Computed values

SrMnTeO6 in P312, trigonal by r²SCAN+U -> average volume per atom 13.5 Å³ per atom
HgBeS2 in I-42d, tetragonal by DFT (r2SCAN) -> average volume per atom 19.2 Å³ per atom
MgMnTe2 in P-4m2, tetragonal by r²SCAN+rVV10 -> average volume per atom 32.1 Å³ per atom
Li2CuO2 in Immm, orthorhombic by DFT (r2SCAN) -> average volume per atom 9.7 Å³ per atom; vs observed: volume 9.62 Å³/atom (diffraction)
CaHfSi2O7 in C2, monoclinic by DFT (r2SCAN) -> average volume per atom 12.3 Å³ per atom
Zr5ZnSn3 in P63/mcm, hexagonal by DFT (r2SCAN) -> average volume per atom 21.3 Å³ per atom
KFe2As2 in I4/mmm, tetragonal by DFT (r2SCAN) -> average volume per atom 21.6 Å³ per atom
Tl2SnF6 in P-3m1, trigonal by DFT (r2SCAN) -> average volume per atom 16.9 Å³ per atom
BaY2S4 in Pnma, orthorhombic by r²SCAN+rVV10 -> average volume per atom 25.5 Å³ per atom
Sr2PtTiO6 in I4/m by DFT (r2SCAN) -> average volume per atom 12.1 Å³ per atom
MgAlON in Pca21 by DFT (r2SCAN) -> average volume per atom 11.1 Å³ per atom
YbZn2P2 in P-3m1, trigonal by DFT (r2SCAN) -> average volume per atom 18.4 Å³ per atom; vs observed: volume 19.02 Å³/atom (diffraction)
RbVO2(SO4)·3H2O in P21 by DFT (r2SCAN) -> average volume per atom 10.9 Å³ per atom
PbTaF7 in P21/m by DFT (r2SCAN) -> average volume per atom 13.5 Å³ per atom
Ba2LaMoO6 in P21/c, monoclinic by r²SCAN+U -> average volume per atom 16.0 Å³ per atom
CaTaO2N in Pmc21 by DFT (r2SCAN) -> average volume per atom 12.3 Å³ per atom
YScO2(O2) in Cm, monoclinic by DFT (r2SCAN) -> average volume per atom 11.7 Å³ per atom
Sr2Cu2TeSeF2 in P4mm, tetragonal by DFT (r2SCAN) -> average volume per atom 19.4 Å³ per atom
Rb2PtTe2 in Immm, orthorhombic by r²SCAN+rVV10 -> average volume per atom 34.3 Å³ per atom
Co4MnSe8 in F-43m, cubic by DFT (r2SCAN) -> average volume per atom 19.4 Å³ per atom
Ag2ZnSiO4 in I-4, tetragonal by DFT (r2SCAN) -> average volume per atom 12.9 Å³ per atom; vs observed: Ag2ZnSiO4 (Pc): volume 12.98 Å³/atom (diffraction)
AlPSe2S2 in P222, orthorhombic by r²SCAN+rVV10 -> average volume per atom 27.1 Å³ per atom
NiSeO4·H2O in C2/c by r²SCAN+U -> average volume per atom 10.4 Å³ per atom
MnAl2Se2S2 in C2, monoclinic by DFT (r2SCAN) -> average volume per atom 23.4 Å³ per atom
CaPt3P in P4/nmm, tetragonal by DFT (r2SCAN) -> average volume per atom 17.6 Å³ per atom
NaBO2 in R-3c, rhombohedral by DFT (r2SCAN) -> average volume per atom 10.7 Å³ per atom; vs observed: volume 11.08 Å³/atom (diffraction)
w-BAs by DFT (r2SCAN) -> average volume per atom 13.7 Å³ per atom; vs observed: BAs (F-43m): volume 13.63 Å³/atom (diffraction)
ZnInGaTe4 in I-4, tetragonal by r²SCAN+rVV10 -> average volume per atom 31.6 Å³ per atom
MgCrSF5 in P-1, triclinic by r²SCAN+U -> average volume per atom 13.6 Å³ per atom
Bi4SnS7 in P-3m1 by r²SCAN+rVV10 -> average volume per atom 25.8 Å³ per atom
Sr3TaO6 in P21/c, monoclinic by DFT (r2SCAN) -> average volume per atom 15.2 Å³ per atom
Ba3Te4O11 in P-1 by DFT (r2SCAN) -> average volume per atom 18.7 Å³ per atom; vs observed: volume 18.23 Å³/atom (diffraction)